{"formula": "alpha-PbCsCl3", "xc": "RPBE", "Voigt-Reuss-Hill Poisson ratio ν_VRH": 0.297, "polycrystalline longitudinal sound velocity [km/s]": 2.866, "polycrystalline shear wave velocity [km/s]": 1.541, "θD^el [K]": 149.5, "observed": "Poisson's ratio 0.373 (cubic perovskite, single crystal, 323 K, isotropic Hill average from single-crystal elastic constants, ultrasonic pulse), longitudinal speed of sound 2.594 km/s (cubic perovskite, single crystal, 323 K, isotropic Hill average from single-crystal elastic constants, ultrasonic pulse), transverse speed of sound 1.166 km/s (cubic perovskite, 323 K, isotropic Hill average from single-crystal constants, pulse ultrasonic elastic constants), Debye temperature 119 K (cubic perovskite, 323 K, from elastic constants, from Hill average velocities, pulse ultrasonic elastic constants)"}
{"formula": "tetragonal SiS2", "case": "under biaxial strain of +1.6% in the (001) plane", "xc": "LDA", "theoretical lowest direct band-gap energy E_dir [eV]": 3.177}
{"formula": "TiHfO4", "sg": "Cmmm", "xc": "PBEsol", "remark": "without LO-TO splitting", "highest optical phonon frequency at Γ [cm^-1]": 800}
{"formula": "Ag5PS4Cl2", "sg": "Amm2", "xc": "PBEsol", "lowest optical phonon frequency at Γ (imaginary shown as negative) [cm^-1]": 22.21, "one-third of the trace of the high-frequency dielectric tensor": 7.025, "orientationally averaged refractive index in the long-wavelength limit": 2.650}
{"formula": "Cd3ZnSe2Te2", "sg": "P3m1", "xc": "PBE", "lowest optical phonon frequency at Γ (imaginary shown as negative) [cm^-1]": 23.84}
{"formula": "Co2B", "sg": "I4/mcm", "xc": "PBE", "net magnetization [Bohr magnetons per atom]": 0.62, "observed": "saturation moment per atom 0.5222 μB (single crystal, easy-axis spontaneous magnetization from Arrott-Belov plots)"}
{"formula": "Al2GaPAs2", "sg": "I-4m2", "case": "at p = 2 GPa", "xc": "r²SCAN", "me* [m_e]": 0.34}
{"formula": "ZrHf2SiO8", "sg": "Pm", "case": "constrained to the Hf2ZrTiO8 lattice", "xc": "PBEsol", "average nearest-neighbor distance [angstrom]": 1.900, "average nearest-neighbor distance at the 7-coordinate Si site [angstrom]": 2.058}
{"formula": "Sn2GeSi", "sg": "R3m", "xc": "LAK", "theoretical Eg [eV]": 0.00}
{"formula": "Pb5Se2Te3", "sg": "C2/m", "case": "+1% biaxial strain in the (001) plane, other dimensions held", "xc": "LDA", "remark": "doubtful: the gap is so narrow that the bands may be inverted", "hole effective mass mh* harmonically averaged over directions [m_e]": 0.081}
{"formula": "IrCo2Ag", "sg": "P3m1", "xc": "PBE", "net magnetization [Bohr magnetons per atom]": 0.92}
{"formula": "WTa", "sg": "Pm-3m", "xc": "r²SCAN", "density of states within about 0.2 eV of the Fermi energy [states/eV per atom]": 0.713, "mean Fermi speed [10⁵ m/s]": 6.906, "G_Hill [GPa]": 65.70, "isotropic Young's modulus in the Voigt–Reuss–Hill (VRH) scheme [GPa]": 181.6, "C11 [GPa]": 368.0, "C12 [GPa]": 201.8}
{"formula": "Mo3WS8", "sg": "Imm2", "case": "uniaxial [001] strain of -3%", "xc": "r2SCAN+D3(BJ)", "E(ε) − E(0) [meV per atom]": 11.94, "uniaxial tensile stress (negative in compression) [GPa]": -7.181}
{"formula": "NaPF4", "sg": "Cmcm", "case": "constrained to the NaBF4 lattice", "xc": "r²SCAN", "me* [m_e]": 1.29}
{"formula": "L10 PdFe", "case": "at p = 10 GPa", "xc": "PET-OMat-S (machine-learned potential)", "remark": "without LO-TO splitting", "highest optical phonon frequency at Γ [cm^-1]": 268}
{"formula": "CdCl2-type NiCl2", "case": "under biaxial strain of -2% in the (0001) plane", "xc": "HSE06", "highest spin magnetic moment among all atomic sites [μB]": 1.624, "observed": "unstrained NiCl2 (R-3m): ordered moment 2.11 μB (for Ni)"}
{"formula": "KCsH2F4", "sg": "I422", "case": "under biaxial strain of +0.8% in the (001) plane", "xc": "PBEsol", "theoretical lowest direct band-gap energy E_dir [eV]": 6.496}
{"formula": "Zn5Cd5S2Te8", "sg": "Cm", "case": "under biaxial strain of -1% in the (100) plane", "xc": "MACE-MPA-0 (machine-learned potential)", "E(ε) − E(0) [meV per atom]": 1.563, "mean biaxial stress (tension positive) [GPa]": -0.813}
{"formula": "Li2AgIn", "sg": "F-43m", "xc": "PBE", "mean atomic volume [A^3/atom]": 17.7, "observed": "volume 17.74 Å³/atom (diffraction)"}
{"formula": "Ag3Co3Fe2", "sg": "Pmmm", "xc": "PBE", "density of states within about 0.2 eV of the Fermi energy [states/eV per atom]": 0.824, "DOS spin polarization near EF [%]": -65.20, "highest spin magnetic moment among all atomic sites [μB]": 2.953}
{"formula": "CoNi4Si10", "sg": "I4/mmm", "case": "-2% biaxial strain in the (001) plane", "xc": "PBE", "out-of-plane strain normal to (001) [%]": 2.938}
{"formula": "PtVTe4", "sg": "P2/m", "xc": "PBE+D3(BJ)", "D_calc [g/cm³]": 8.477, "average nearest-neighbor distance [angstrom]": 2.694, "lattice parameter along the a axis [angstrom]": 5.637, "unit-cell parameter b [angstrom]": 3.839, "unit-cell edge length c [angstrom]": 6.848, "β angle of the conventional unit cell [°]": 90.74}
{"formula": "MnP-type NiSi", "sg": "Pnma", "xc": "SevenNet-l3i5 (machine-learned potential)", "mean atomic volume [A^3/atom]": 12.2, "observed": "volume 12.15 Å³/atom (diffraction)"}
{"formula": "InAgCd2", "sg": "F-43m", "xc": "PBEsol", "remark": "without LO-TO splitting", "highest optical phonon frequency at Γ [cm^-1]": 108}
{"formula": "Ge2Sb2S2Te3", "sg": "Cm", "xc": "PET-OMat-S (machine-learned potential)", "mean atomic volume [A^3/atom]": 30.4}
{"formula": "Ga3In2As2Sb3", "sg": "Cm", "xc": "PBEsol", "average nearest-neighbor distance at the 4-coordinate Ga site [angstrom]": 2.569}
{"formula": "AlB5N6", "sg": "Cm", "case": "under biaxial strain of +1.6% in the (001) plane", "xc": "GFN1-xTB (tight binding)", "remark": "doubtful", "hole effective mass mh* harmonically averaged over directions [m_e]": 2.177}
{"formula": "R-Nb2O5", "case": "(001) in-plane biaxial strain of +2%, no out-of-plane cell relaxation", "xc": "PBE", "remark": "doubtful: the pseudopotential, basis or grid may have caused an error", "theoretical Eg [eV]": 2.37, "observed": "unstrained Nb2O5 (phase not stated): band gap 3.4 eV (approximate)"}
{"formula": "GeSi2O6", "sg": "C2", "case": "uniaxial [100] strain of +1%", "xc": "PBE", "E(ε) − E(0) [meV per atom]": 0.271, "uniaxial tensile stress (negative in compression) [GPa]": 0.641}
{"formula": "PbHgSeTe", "sg": "P4/mmm", "xc": "PBEsol", "mean atomic volume [A^3/atom]": 28.3}
{"formula": "AlGaAsP", "sg": "Pm", "xc": "GW (G0W0@PBE)", "theoretical Eg [eV]": 1.77}
{"formula": "Pb5CdTe6", "sg": "C2/m", "xc": "GFN1-xTB (tight binding)", "mean atomic volume [A^3/atom]": 30.1}